Calculated properties

tantalum arsenide TaAs in I4_1md, +1% biaxial strain in the (001) plane, other dimensions held by MACE-MPA-0 (machine-learned potential) (remark: without LO-TO splitting) => maximum zone-center phonon frequency (no LO-TO splitting) 244 cm^-1 [measured: unstrained TaAs (non-centrosymmetric body-centred tetragonal, I41md): highest zone-centre phonon 260.9 cm⁻¹ (single crystal, 300 K, polarized Raman scattering)]
HfZrTiSiO8 in I-4m2, -1% biaxial strain in the (110) plane by GW (G0W0 from PBE) => calculated bandgap energy 5.94 eV
half-Heusler YPdSb in F-43m by GW (G0W0 from PBE) => calculated bandgap energy 0.51 eV
strontium nickel molybdenum oxide Sr2NiMoO6 in Fm-3m by LAK => magnetic moment per atom 0.20 Bohr magnetons per atom